DFT results

At the PBE+D3(BJ) level, a sheet of BaSnF4 (barium tetrafluorostannate) in P4/nmm (1 layer) shows a nearest-neighbor distance averaged over all atoms of 2.348 Å, a thickness d from the bottommost to the topmost atom of 8.295 Å and an a of 4.407 Å.
At the r²SCAN level, C15 TaV2 in Fd-3m shows an a of 7.102 Å. As measured, it has a = 7.16 Å (diffraction).
At the GGA-PBEsol level, the Na2MnCl4(0 1 0) surface in Pbam (11.7 Å film) shows a net spin moment of 0.71 μ_B/atom.
According to GGA-PBEsol, the CdMgTe2(11-20) surface in P3m1 (6.9 Å film) has a γ_surf of 0.31 J/m².
At the GGA-PBEsol level, RbKCu2O4 in Amm2 shows a volume per atom of 18.3 Å^3/atom.
At the r2SCAN+rVV10 level, a sheet of VCl3 (vanadium(III) chloride) in R-3 (2 layers) shows a largest local spin magnetic moment μ_spin of 1.863 μ_B.
At the r2SCAN+rVV10 level, a sheet of ε-molybdenum trioxide (1 layer) shows an electron affinity χ of 6.65 eV. Experimentally, MoO3 (Pnma) has an electron affinity of 6.4 eV.
According to r²SCAN, NaLiPtH4 in I-4m2 has a v_t (polycrystal) of 1.692 km s⁻¹ and a θ_D^el of 250.9 K.